Simulation summary

According to PET-OMat-S (machine-learned potential), Ti₂Nb₂VN₅ (I4mm) ((100) biaxial strain, ε = -2%) has a ΔE vs. the undeformed cell of 11.91 meV/atom and an avg. in-plane stress (+ = tension) of -9.343 GPa.
According to GW (G₀W₀@PBE), Al₂SeS (P3̄m1) has a calculated E_g of 2.13 eV.
When NiAs (Cmc21) is measured, the volume is 14.27 Å³/atom (diffraction). According to revPBE, nickel arsenide (Cmc2₁) (remark: doubtful) has an average volume per atom of 15.0 Å3/atom.
In experiments on PtSi (Pnma), a = 5.93 Å (oP8, on the paper's own axes) and the density is 12.4 g/cm³ (orthorhombic, 298 K). At the GGA-PBE level, orthorhombic PtSi (Pnma) shows an a of 5.655 angstrom, a length of lattice vector b of 3.628 angstrom, a c lattice constant of 5.993 angstrom, a theoretical density of 12.05 g/cc, a mean NN distance of 2.438 angstrom and a shortest bond length from Si to its first coordination sphere of 2.438 angstrom.
Experiment gives SrMgH4 (Cmc21) a = 3.966, b = 13.685, c = 5.575 Å (295 K, neutron powder diffraction, on the paper's own axes). At the GGA-PBE level, SrMgH4 (Cmc21) (at 2 GPa) shows an a of 3.931 angstrom, a length of lattice vector b of 13.27 angstrom, a c lattice constant of 5.498 angstrom, a theoretical density of 2.686 g/cc, a mean NN distance of 1.984 angstrom and a shortest bond length from Sr to its first coordination sphere of 2.396 angstrom.
At the MACE-MPA-0 (machine-learned potential) level, MgCdGa₄O₈ (F4̄3m) (uniaxial [110] strain of -1%) shows an average volume per atom of 11.3 Å3/atom.
At the GGA-PBE level, BaSbCl (Cc) (+1.5% [010] uniaxial strain, lateral dimensions fixed) shows a mean NN distance of 2.991 angstrom, a shortest bond length from Ba to its first coordination sphere of 3.319 angstrom and a first-shell Ba bond distance (max.) of 3.840 angstrom.
At the PBE+D3(BJ) level, MgZnCl₄ (C2/m) ((100) biaxial strain, ε = +1.6%) shows an electron effective mass of 0.47 m_0.